Computed values

PET-OMAD-S (machine-learned potential) gives Ag3KCl4 in Pm-3m, No. 221 a GH of 10.52 GPa, an E_Hill of 29.14 GPa, a highest Γ-point phonon frequency of the simulation cell of 286.3 cm-1, a ν (Hill average) of 0.386, a longitudinal sound speed in the polycrystalline material of 3.462 km s⁻¹ and a polycrystalline transverse sound velocity of 1.493 km s⁻¹. DFT-PBEsol predicts that In4As3Sb in I-42m has a GH of 24.62 GPa, an E_Hill of 63.79 GPa, an elastic stiffness c11 of 73.55 GPa, an elastic stiffness c12 of 41.09 GPa, an elastic stiffness c13 of 41.18 GPa and an elastic stiffness c33 of 73.19 GPa. PET-OMAD-S (machine-learned potential) predicts that ordered Sn0.25Si0.75C in P-43m, No. 215 has a GH of 144.6 GPa, an E_Hill of 346.4 GPa, a highest Γ-point phonon frequency of the simulation cell of 819.8 cm-1, a mixing energy relative to SiC and SnC in the F-43m structure of 95.21 meV/atom, a ν (Hill average) of 0.198 and an estimated Vickers hardness (empirical correlation) of 21.83 GPa. PET-OMat-S (machine-learned potential) gives AlRhRuNb in P4mm, No. 99 a GH of 72.33 GPa, an E_Hill of 194.2 GPa, an elastic stiffness c11 of 276.3 GPa, an elastic stiffness c12 of 152.4 GPa, an elastic stiffness c13 of 180.8 GPa and an elastic stiffness c33 of 271.3 GPa. DFT-PBEsol predicts that rocksalt KI has a GH of 6.09 GPa, an E_Hill of 15.66 GPa, an elastic stiffness c11 of 29.61 GPa, an elastic stiffness c12 of 3.46 GPa, an elastic stiffness c44 of 3.44 GPa and a ν (Hill average) of 0.286. Measurements on it find a shear modulus of 5.91 GPa (rock salt, single crystal, 300 K, Hill average of single-crystal constants, ultrasonic pulse), a Young's modulus of 15 GPa (polycrystal, 298 K), a C11 of 26.7 GPa (single crystal, 293 K, ultrasonic), a C12 of 4.5 GPa (NaCl type, single crystal, 298 K), a C44 of 3.64 GPa (ultrasonic pulse technique) and a Poisson's ratio of 0.29 (isotropic average of measured elastic constants). DFT-PBEsol gives BaS in Fm-3m (on the lattice of SrS) a GH of 30.74 GPa, an E_Hill of 83.60 GPa, an elastic stiffness c11 of 234.8 GPa, an elastic stiffness c12 of 31.43 GPa and an elastic stiffness c44 of 9.60 GPa. DFT-PBEsol gives AlBAs2 in R3m (-0.8% biaxial strain in the (0001) plane) a GH of 61.12 GPa, an E_Hill of 151.0 GPa, an elastic stiffness c11 of 175.4 GPa, an elastic stiffness c12 of 46.48 GPa and an elastic stiffness c13 of 46.07 GPa. PET-OMAD-S (machine-learned potential) predicts that VNbSi in P3m1, No. 156 has a GH of 33.00 GPa, an E_Hill of 92.34 GPa, an elastic stiffness c11 of 197.0 GPa, an elastic stiffness c12 of 104.9 GPa, an elastic stiffness c13 of 138.5 GPa and an elastic stiffness c33 of 241.3 GPa.